Calculated properties

[LDA] orthorhombic ordered Ga0.5Al0.5N (space group Pmmn, orthorhombic), biaxially strained by -3% in the (100) plane: computed smallest direct gap = 2.123 eV
[DSH] Na2SrGeI6 (space group R3): computed smallest direct gap = 4.667 eV
[HSE] rhombohedral ZnGa4P4S (space group R3m, rhombohedral): computed smallest direct gap = 2.377 eV
[rSCAN] NaInSnF6 (space group P312): computed smallest direct gap = 3.538 eV
[HSE] monoclinic Ba2YAg5S6 (space group C2/m, monoclinic), +1% biaxial strain in (010), no Poisson relaxation: computed smallest direct gap = 2.342 eV
[HSE] tetragonal K2CdGeS4 (space group I-4, tetragonal): computed smallest direct gap = 3.371 eV
[HSE] chalcopyrite BeGeN2: computed smallest direct gap = 4.527 eV; vs experiment: BeGeN2 (Pmc21): band gap = 4.9 eV (powder, diffuse reflectance)
[HSE] MgAl2O4 (space group Cmcm): computed smallest direct gap = 7.126 eV
[HSE12s] tetragonal zinc tin diarsenide (ZnSnAs2) (space group P-4m2, tetragonal): computed smallest direct gap = 0.521 eV, energy relative to the I-42d structure = 5.90 meV/atom; vs experiment: ZnSnAs2 (I-42d): band gap = 0.59 eV (single crystal)
[B3PW91] rhombohedral CdInPSe (space group R3m, rhombohedral): computed smallest direct gap = 1.602 eV
[LDA (VWN)] wurtzite zinc(II) oxide (space group P63mc, hexagonal), -1% uniaxial strain parallel to [11-20]: computed smallest direct gap = 0.733 eV; vs experiment: unstrained ZnO (wurtzite, P63mc): band gap = 3.2 eV
[TPSSh] monoclinic Al4NP2As (space group Cm, monoclinic), same cell size and shape as Ga4NP2As: computed smallest direct gap = 1.032 eV
[HSE] tetragonal MgIn2GeN4 (space group I-42m, tetragonal), -1.5% biaxial strain in (100), no Poisson relaxation: computed smallest direct gap = 2.114 eV, energy relative to the unstrained cell = 6.550 meV/atom, mean in-plane stress, positive in tension = -5.341 GPa
[SOGGA11-X] sphalerite zinc telluride: computed smallest direct gap = 3.954 eV; vs experiment: band gap = 2.39 eV (2 K)
[r2SCAN0] tetragonal Pb7SnSe8 (space group P4/mmm, tetragonal) (remark: doubtful: the k-mesh, or the interpolation on it, may be too coarse): computed smallest direct gap = 1.157 eV
[HSE] Sr2CN2F2 (space group P-3m1), -0.5% uniaxial strain along [1-100]: computed smallest direct gap = 4.980 eV, energy relative to the unstrained cell = 0.093 meV/atom, uniaxial stress, positive in tension = -0.354 GPa